Computed values

## B3 ZnO, +1% [001] uniaxial strain
DFT-PBEsol results
polycrystalline transverse sound velocity: 2.607 km s⁻¹
Debye characteristic temperature from elastic data: 384.9 K
measured: unstrained ZnO (wurtzite, P63mc): Debye temperature 416 K (calorimetric, low-temperature limit); unstrained ZnO (zincite, P63mc): transverse speed of sound 2.95 km/s

## gamma TiAl
DFT-PBEsol results
formation energy: -0.41 eV per atom
measured: formation enthalpy -72.7 kJ/mol, or -0.377 eV per atom

## BN (P-6m2)
DFT (LDA) results
mean atomic volume: 8.7 Å³/atom
measured: BN (F-43m): volume 5.91 Å³/atom (diffraction)

## MgZnO2 (P4/mmm)
DFT-PBEsol results
shear modulus (VRH average): 96.42 GPa
E_Hill: 244.2 GPa
largest normal-mode wavenumber at the simulation cell's Brillouin-zone center: 498.5 cm⁻¹
enthalpy of mixing ΔH_mix from the Fm-3m end members MgO and ZnO: -8.209 meV per atom
ν_H: 0.267
v_L (polycrystal): 7.571 km s⁻¹

## K2PdC2 (P-3m1), +0.5% uniaxial strain along [0001]
HSE06@PBE results
calculated direct gap E_g,dir: 2.373 eV
measured: unstrained K2PdC2 (P-3m1): smallest direct gap 2.55 eV (powder, diffuse reflectance)

## hexagonal diamond Si (P63/mmc), pressure: 4 GPa
revPBE results
conduction-band effective mass: 0.28 m0
measured: Si (Fd-3m) at ambient pressure: electron mass 0.26 mₑ (a conductivity mass)

## alpha-CaF2, +1% [001] uniaxial strain
GW (G₀W₀@PBE) results
calculated bandgap energy: 10.63 eV
measured: unstrained CaF2 (Fm-3m): band gap 11.6 eV (band edge from absorption shoulder above the 11.2 eV exciton peak, VUV optical spectroscopy)

## ZnGeN2 (R-3m)
PET-OMat-S (machine-learned potential) results
formation energy: 0.18 eV per atom